Simulation summary

[GGA-PBE] rutile lead(IV) oxide: atomic volume = 14.8 Å^3/atom; vs lab value: volume 13.88 Å³/atom (diffraction)
[GGA-PBE] Ti3Ta2Al11 in P4mm, No. 99, uniaxial [100] strain of +1.2%: DOS near EF (about ±0.4 eV) = 0.408 states/eV per atom
[r²SCAN+D3(BJ)] ordered Hg0.5Zn0.5Se in C2/m, No. 12: DOS near EF (about ±0.2 eV) = 0.345 states/eV per atom, relative energy E_rel (reference: P-3m1 structure) = 58.24 meV per atom
[r²SCAN+rVV10] InBAsSb in R3m, No. 160: DOS near EF (about ±0.2 eV) = 0.337 states/eV per atom, avg. Fermi velocity vF = 7.784 10⁵ m/s
[SevenNet-0 (machine-learned potential)] ordered Zn2Sn0.5Si0.5O4 in I-4, No. 82 (remark: without LO-TO splitting): highest-frequency Γ mode without LO–TO splitting = 821 cm⁻¹
[TPSS] In5SbAs4 in I-4m2 (remark: doubtful: it includes the strain energy of another functional's geometry): formation enthalpy = -0.16 eV/atom
[GGA-PBE] ordered Ta0.5Nb0.5C in P-6m2, No. 187: DOS near EF (about ±0.2 eV) = 0.812 states/eV per atom, avg. Fermi velocity vF = 3.551 10⁵ m/s
[DFT-LDA] In3GaNAs3 in Pm, No. 6: lowest optical-branch frequency at the BZ center (negative for an imaginary mode) = 42.35 cm⁻¹
[PET-OMat-S+D3(BJ) (machine-learned potential)] SrH4O3 in Pmc21, No. 26, (100) biaxial strain, ε = +0.8%: atomic volume = 9.4 Å^3/atom
[r²SCAN] Ge2ZrSiN4 in I-4: density ρ = 4.667 g/cm^3, avg. NN distance rNN = 1.943 Å, length of lattice vector a = 5.046 Å, lattice parameter c = 8.961 Å, mean distance between the zirconium site and the 4 closest atoms = 2.069 Å
[GGA-PBEsol] Al7P6As in Cm, No. 8: atomic volume = 20.8 Å^3/atom
[GGA-PBEsol] sanmartinite (zinc tungstate), uniaxial [100] strain of -0.75%: ε(0) = 18.4; vs lab value: unstrained ZnWO4 (P2/c): static permittivity 16.6